DFT results

rigid-ion Morse (force field) run on MgO in Pm-3n, -2% biaxial strain in the (001) plane finished: volume = 14.6 Å³/atom [measured: unstrained MgO (Fm-3m): volume 9.33 Å³/atom (diffraction)]
PET-OMAD-S+D3(BJ) (machine-learned potential) run on wurtzite ZnSe, +1% biaxial strain in the (0001) plane finished: volume = 22.0 Å³/atom [measured: unstrained ZnSe (P63mc): volume 22.39 Å³/atom (diffraction)]
PBE run on Be8Er3Mn2Rh in Immm finished: volume = 13.7 Å³/atom
PBEsol run on InAuO in P4/mmm finished: volume = 17.1 Å³/atom